Calculated properties

compound	symmetry	case	functional	remark	result	experimental value
KMnSb	P4/nmm	-	r2SCAN+rVV10	-	volume 28.9 Å³ per atom	volume = 29.00 Å³/atom (diffraction)
LiBr·H₂O	Cmcm	-	r2SCAN+rVV10	-	D_calc 2.82 g/cm3; cohesive energy 3.50 eV per atom	LiBr(H2O) (phase not stated): density = 2.51 g/cm³
LiNpO₄	C2/m	no spin	r²SCAN	-	bulk elastic modulus 69 GPa	-
AgIrF₇	Imma	-	GGA-PBE	-	D_calc 4.06 g/cm3; signed distance to the hull of all other phases (positive above) 6 meV/atom; cohesive energy 3.40 eV per atom; DOS at EF 0.69 per eV per atom	-
TlLuF4	Pnma	-	HSE	-	volume 15.4 Å³ per atom	-
CaCl2	Fm-3m	-	r2SCAN+rVV10	-	formation enthalpy -2.77 eV per atom	CaCl2 (Pnnm): formation enthalpy = -795 kJ/mol (standard enthalpy, from Born-Haber cycle data)
Hf₂GeO₆	C2/c	-	evGW0 from r2SCAN	-	minimum direct band gap (evGW0) 6.47 eV	-
Ac₂SeS₂	P-3m1	-	r2SCAN+D4	-	magnetic moment per atom 0.00 μB per atom	-
rutile iron(II) fluoride	P4₂/mnm	-	r2SCAN+U+rVV10	-	D_calc 4.29 g/cm3; signed distance to the hull of all other phases (positive above) -194 meV/atom	density = 4.28 g/cm³ (rutile)
(111) B2 ScPt surface	Pm-3m	-	r²SCAN	-	γ_surf 1.46 J m-2	-
MnNi₃Be₄	I4/mmm	compare: mixture	BEEF-vdW	-	DFT formation energy E_form (BEEF-vdW) -0.341 eV per atom; BEEF-vdW ensemble standard deviation of the formation energy 0.029 eV per atom; ensemble spread of the energy of decomposition into competing phases 14 meV/atom; ensemble fraction with E < E(competing-phase mixture) 1 %	-
Cs₄Ni₃PtO₈	Amm2	-	r²SCAN	the magnetic order is undecided	magnetic moment per atom 0.00 μB per atom	-
Ba₃La₂Al₂O₇(O₂)₂	I4/mmm	-	PBEsol, harmonic	-	lowest zone-centre optic phonon wavenumber calculated with PBEsol (negative when imaginary) 54 cm^-1; highest zone-centre vibrational frequency in PBEsol neglecting LO–TO splitting 916 cm^-1; minimum phonon wavenumber over wave vectors that double the unit cell (DFT-PBEsol, negative when imaginary) 23 cm^-1; PBEsol minimum phonon frequency ω_min (negative if imaginary, otherwise set to 0) 0 cm^-1; maximum phonon frequency (PBEsol) 916 cm^-1; average phonon frequency (PBEsol) 304 cm^-1	-
vacancy-ordered double perovskite rubidium hexachlorotitanate	Fm-3m	-	r2SCAN+rVV10	-	D_calc 3.00 g/cm3; signed distance to the hull of all other phases (positive above) -130 meV/atom; cohesive energy 3.80 eV per atom	density = 2.92 g/cm³ (298 K)
Fe7B3	P63mc	-	GGA-PBE	-	D_calc 7.48 g/cm3; signed distance to the hull of all other phases (positive above) 42 meV/atom; cohesive energy 5.55 eV per atom; DOS at EF 0.75 per eV per atom	-
VNiAs	P-62m	-	r²SCAN	-	formation enthalpy -0.49 eV per atom	-